Simulation summary

Boltzmann equation in PET-OMat, on a structure that the potential relaxed and DFT didn't gives NiS2O7 (space group P21/c) (temperature: 300) a relative coherence contribution to the lattice thermal conductivity at room temperature (BTE, machine-learned potential) of 25.09 %, a 4ph share of the total scattering rate of heat-carrying phonons at room temperature (phonon BTE with an ML potential) of 19.9 %, a phonon mean free path at which the normalized cumulative κL reaches 0.5 (BTE with an MLFF, T = 300 K) of 12.4 nm, a κ_lat (a axis, 300 K, MLIP-BTE) of 1.89 W/m·K, a lattice thermal conductivity along the b axis at room temperature from the Boltzmann transport equation with a machine-learning potential of 1.43 W/m·K and a MLIP-based BTE lattice thermal conductivity along c at room temperature of 1.71 W/m·K.
DFT-r2SCAN gives Nd2Zn5Ge3 (space group P4mm) a mass density of 7.34 g/cm³, an energy relative to the most stable decomposition products of 30 meV per atom and a density of states at the Fermi level of 0.38 per eV per atom.
r2SCAN+rVV10 predicts that the (010) surface of NaBr2Cl (space group Pnma) (remark: perhaps lowered by a distortion) has a γ_surf of 0.2 J m-2.
DFT-r2SCAN predicts that CoNi3Be5 (space group Cmmm) has a mass density of 6.07 g/cm³, an energy relative to the most stable decomposition products of 7 meV per atom, a cohesive energy (E_coh) of 4.58 eV/atom and a density of states at the Fermi level of 0.24 per eV per atom.
r2SCAN+D4 predicts that HgO (space group P41) has a formation energy from the elements of -0.4 eV/atom. As measured, HgO (red, Pnma) has a formation enthalpy of -90.79 kJ/mol (single crystal, 298.15 K).
r2SCAN+rVV10 predicts that PoTe (space group P-3m1) (remark: with spin-orbit coupling) has an energy relative to the most stable decomposition products of 61 meV per atom.
DFT-r2SCAN predicts that ScTi2B4C (space group R-3m) has a volume per atom of 9 Å^3/atom.
DFT-r2SCAN predicts that gadolinium metaborate (space group P-1) has a formation energy from the elements of -2.9 eV/atom.
BSE on r2SCAN gives (NO2)(SO3F) (space group R3m) a N K-edge XLD of 23.29 Mb and an energy of the first N K-edge peak below the conduction band minimum (BSE) of 9.3 eV.
DFT-r2SCAN predicts that Na6Cu3ZrTi2O12 (space group C2/m) has a mass density of 4.47 g/cm³, an energy relative to the most stable decomposition products of 55 meV per atom and a cohesive energy (E_coh) of 4.98 eV/atom.
r2SCAN+D4 gives the (0001) face of thorium disulphide (space group P63/mmc) a γ_surf of 0.1 J m-2.
DFT-HSE06 gives Ca2LaTaO6 (space group P21) (temperature: 300) a lattice thermal conductivity along the most conductive direction at room temperature from the Boltzmann transport equation with HSE06 of 2.01 W/m·K, an average isotopically pure lattice thermal conductivity at room temperature (BTE, HSE06) of 1.91 W/m·K, a HSE06-BTE ratio of four-phonon to total scattering for heat-conducting modes at room temperature of 18.0 %, a cutoff MFP giving half of the total lattice thermal conductivity at room temperature by the BTE with the HSE06 hybrid functional of 25.0 nm, a lattice contribution to the a-axis thermal conductivity at room temperature (HSE06 + BTE) of 2.01 W/m·K and a κph,b (300 K, HSE06 BTE) of 1.91 W/m·K.
Boltzmann equation in r2SCAN+rVV10 gives CuAsTe2 (space group Pnma) (temperature: 300) an isotropic average of the lattice thermal conductivity tensor at room temperature (Boltzmann transport, r2SCAN meta-GGA) of 1.27 W/m·K, a mean ratio of phonon line width to phonon frequency at room temperature (DFT-BTE, r2SCAN) of 3.08 % and an off-diagonal share of the lattice thermal conductivity at room temperature from r2SCAN Boltzmann transport of 9.54 %.
r2SCAN+rVV10 gives ZnCo2S3 (space group I-4m2) a mass density of 4.23 g/cm³, an energy relative to the most stable decomposition products of 16 meV per atom and a cohesive energy (E_coh) of 4.12 eV/atom.
DFT-r2SCAN predicts that DyCu2Ge2 (space group I4/mmm) has a mass density of 8.72 g/cm³, an energy relative to the most stable decomposition products of -42 meV per atom and a density of states at the Fermi level of 0.22 per eV per atom.
r2SCAN+rVV10 predicts that magnesium tetraphosphide (space group P21/c) has a volume per atom of 19 Å^3/atom. In experiments on it, the volume is 19.46 Å³/atom (diffraction).